Q: What does r²SCAN+D3(BJ) give for bismuthinite (Bi2S3) (Pnma) (-0.75% biaxial strain in the (100) plane)?
A: The longest distance from S to its first shell of neighbours is 2.973 Å and the strain normal to the (100) plane is 0.709 %.

Task: estimate the HSE result for Cs4AuIBrCl (P2/m).
Answer: theoretical band gap 3.96 eV

Task: estimate the LDA result for marcasite-type RuAs2 (Pnnm) (+3% uniaxial strain along [001]).
Answer: volume 16.6 Å³/atom
Experimentally, unstrained RuAs2 (Pnnm) has a volume of 16.61 Å³/atom (diffraction).

Q: What does SCAN+rVV10 give for YCuIn (P63/mmc)?
A: The volume is 21.1 Å³/atom.